Calculated properties

| Compound | Symmetry | System | Method | Remark | Result | expt. |
|---|---|---|---|---|---|---|
| LiNa₅B₂P₄ | No. 4 | - | r2SCAN+rVV10 | - | formation energy per atom -0.47 eV atom⁻¹ | - |
| K₄Li₃Be₃BF₁₆ | No. 9 | - | r2SCAN+rVV10 | - | formation energy per atom -3.32 eV atom⁻¹ | - |
| PbAg₂SiS₄ | No. 40 | - | r²SCAN | - | net magnetic moment μ 0.00 μB per atom | - |
| PdSb₂ | No. 225 | - | GGA-PBEsol | - | crystal density 8.33 g cm⁻³; density of states at the Fermi energy 0.30 per eV per atom | PdSb2 (pyrite, Pa-3): density = 8.625 g/cm³ (298 K) |
| GaZnNa₂H₂ | No. 160 | - | r²SCAN | - | calculated E_gap 0.00 eV | - |
| Na₂KAs | No. 59 | - | HSE | - | calculated E_gap 0.68 eV | - |
| KOCN | Amm2 | - | GGA-PBEsol | without LO-TO splitting | highest optical phonon frequency at Γ 2201 1/cm | - |
| Ti₂LaLiO₆ | No. 12 | - | HSE | - | calculated minimum vertical gap between the valence and conduction bands 4.80 eV | - |
| TbLiTe₂ | No. 141 | - | PBEsol, harmonic | - | maximum phonon frequency (PBEsol) 221 1/cm; most negative phonon frequency (PBEsol, 0 if no imaginary modes) 0 1/cm; minimum PBEsol ω_opt at Γ (< 0 if imaginary) 44 1/cm; PBEsol tellurium phonon band center 92 1/cm; Te RMS thermal displacement per Cartesian direction at 298 K from PBEsol 0.118 Å; Te RMS thermal displacement per Cartesian direction at 0 K from PBEsol 0.0426 Å | - |
| Na₂K₃F₅ | No. 139 | - | r²SCAN | - | formation energy per atom -2.87 eV atom⁻¹ | - |
| GaSiS | No. 164 | - | r2SCAN+rVV10 | - | calculated E_gap 1.29 eV | - |
| GaSiAs | P3m1 | - | r²SCAN | - | formation energy per atom -0.26 eV atom⁻¹ | - |
| W₃O₁₂B₂ | No. 8 | - | r²SCAN | - | volume 13.8 Å³/atom | - |
| ReTa₂SbS₆ | No. 12 | - | optB86b-vdW | - | volume 20.0 Å³/atom | - |
| SnCs₄SiP₄ | No. 5 | - | DD-r2SCANH with spin-orbit coupling | - | excess of the smallest direct bandgap over the fundamental bandgap at the DD-r2SCANH level 0.42 eV | - |
| BaB₂S₄ | No. 97 | temperature: 300 | r2SCAN+rVV10 | - | lattice thermal conductivity along the most conductive direction at 300 K (BTE, r2SCAN) 20.59 W/m-K; lattice thermal conductivity along the least conductive direction at 300 K (dispersion-corrected r2SCAN) 3.19 W/m-K; maximum-to-minimum directional phonon thermal conductivity ratio at 300 K from vdW-corrected r²SCAN 6.5; direction-averaged phonon thermal conductivity of the isotopically pure crystal at 300 K from the Boltzmann transport equation with r2SCAN 9.27 W/m-K; r2SCAN+vdW average phonon linewidth-to-frequency ratio at 300 K 1.5 %; relative coherence contribution to the lattice thermal conductivity at 300 K (BTE, r2SCAN) 2 % | - |
| Tl2Cu2HfTe4 | P42/mcm | - | r2SCAN+rVV10 | - | volume 29.1 Å³/atom | - |
| AcSiBr | No. 164 | wavelength: 633, thickness: 10 | GGA-PBE | - | C* value in CIELAB colour space 11; flat-surface solar absorptance 54 %; daylight transmittance at a film thickness of 10 nm 54 %; width of the hyperbolic energy window 0.40 eV; polarization contrast in reflectance at 633 nm 10 points | - |
| Hf₂PTe | No. 194 | - | r²SCAN | - | electrical resistivity due to phonon scattering at 300 K in the direction of highest conductivity, calculated with r²SCAN 23.76 uOhm cm; resistivity anisotropy ρ_max/ρ_min (r2SCAN) 2.2; r2SCAN electron-phonon resistivity at 77 K in the Ziman approximation 5.64 uOhm cm; temperature coefficient of the phonon-limited resistivity at 300 K in r2SCAN 0.35 % per K; r2SCAN Drude scattering time τ at 300 K 9.6 fs; ħω_p (r²SCAN) 4.20 eV | - |
| Ac₂La₄O₆Te₃ | No. 139 | - | GGA-PBEsol | - | net magnetic moment μ 0.00 μB per atom | - |
| chalcopyrite InAgTe₂ | - | - | r2SCAN+rVV10 | - | volume 33.5 Å³/atom | volume = 33.02 Å³/atom (diffraction) |
| MnReTi | No. 164 | - | r²SCAN | - | width of the hyperbolic energy window 0.00 eV; C* value in CIELAB colour space 2; L* 83; a* (redness/greenness) 2; color coordinate b* 0.00; smallest eigenvalue of the plasma frequency tensor 4.12 eV | - |
| tetragonal SrCsCl₃ | - | - | r2SCAN+rVV10 | - | calculated E_gap 5.89 eV | - |
| KTaB₂O₆ | No. 148 | - | HSE | without LO-TO splitting | highest optical phonon frequency at Γ 1256 1/cm | - |
| GaLiRb₂F₆ | No. 225 | - | r2SCAN, of the electrons alone, at long wavelengths | - | index of refraction (n) 1.478; optical anisotropy Δn 0.000 | - |
| Ga₂₁Cu₈Ag₉O₃₆ | No. 164 | - | GGA-PBEsol | - | crystal density 6.83 g cm⁻³; density of states at the Fermi energy 0.06 per eV per atom | - |
| TiLi₃NaSe₄ | No. 215 | - | r2SCAN+rVV10 | - | net magnetic moment μ 0.00 μB per atom | - |
| LuAgS₂ | No. 166 | - | r2SCAN+rVV10 | - | crystal density 7.08 g cm⁻³; cohesive energy 4.97 eV atom⁻¹ | - |
| KMgP | P4/nmm | - | an optimally tuned hybrid (PBE-based) | - | offset of the lowest direct gap above the band gap, calculated with the optimally tuned hybrid 0.04 eV; tuned amount of Fock exchange in the short range 28.4 %; Wannier spread Ω of the orbital used for tuning 2.95 Å² | - |
| MgIBr | No. 160 | - | rev-vdW-DF2 | - | net magnetic moment μ 0.00 μB per atom | - |
| V₃H₂ | No. 12 | - | r²SCAN | - | volume 8.7 Å³/atom | - |
| Au₃Cs₃As₂ | No. 166 | - | r2SCAN+rVV10 | - | formation energy per atom -0.59 eV atom⁻¹ | - |